{"formula": "PbSnO3", "sg": "C2/m", "case": "-1.5% biaxial strain in the (001) plane", "xc": "HSE06", "calculated E_g^dir [eV]": 3.007, "lab value": "unstrained PbSnO3 (Fd-3m): band gap = 2.8 eV (powder, UV-vis diffuse reflectance)"}
{"formula": "Ag2HgSiSe3Te", "sg": "No. 8", "case": "-0.75% (010) biaxial strain", "xc": "r²SCAN", "calculated E_g^dir [eV]": 0.359}
{"formula": "Pb2Cd2SSe3", "sg": "P3m1", "xc": "GLLB-SC", "calculated E_g^dir [eV]": 2.455}
{"formula": "Mg6Te5Se", "sg": "C2/m", "xc": "TPSSh", "calculated E_g^dir [eV]": 1.263}
{"formula": "Bi2CuAgO4", "sg": "No. 187", "xc": "GW (G₀W₀@PBE)", "calculated E_g^dir [eV]": 1.775}
{"formula": "magnesium boron nitride (Mg3BN3)", "sg": "No. 123", "case": "+0.75% (100) biaxial strain", "xc": "M11", "calculated E_g^dir [eV]": 6.474}
{"formula": "CdZn3Se3Te", "sg": "No. 160", "xc": "PBE0", "calculated E_g^dir [eV]": 2.215}
{"formula": "FeSbSe", "sg": "No. 14", "case": "-2.4% (001) biaxial strain", "xc": "HSE06", "calculated E_g^dir [eV]": 1.618, "E_strained − E_unstrained [meV per atom]": 19.94, "average in-plane normal stress (+ tensile, − compressive) [GPa]": -7.867}
{"formula": "copper cadmium tin selenide (Cu2CdSnSe4)", "sg": "No. 82", "case": "with the lattice vectors of Cu2ZnSnSe4", "xc": "HSE06", "calculated E_g^dir [eV]": 0.839, "lab value": "unstrained Cu2CdSnSe4 (stannite, I-42m): band gap = 0.94 eV (300 K, direct, average or recommended value)"}
{"formula": "Cu4I3Cl", "sg": "No. 215", "case": "-1.5% (001) biaxial strain", "xc": "GFN1-xTB (tight binding)", "calculated E_g^dir [eV]": 2.301}
{"formula": "NaScAs2O7", "sg": "No. 5", "case": "+2% biaxial strain parallel to (001), zero out-of-plane strain", "xc": "PBE0-1/3", "calculated E_g^dir [eV]": 7.266}
{"formula": "Ga2PAs", "sg": "Cm", "case": "+2% biaxial strain in the (010) plane", "xc": "evGW0@r2SCAN", "calculated E_g^dir [eV]": 1.876, "lab value": "GaP0.5As0.5 (alloy, F-43m): smallest direct gap = 2.04 eV (polycrystal, 1e+17 carriers per cm³, 300 K, electroreflectance)"}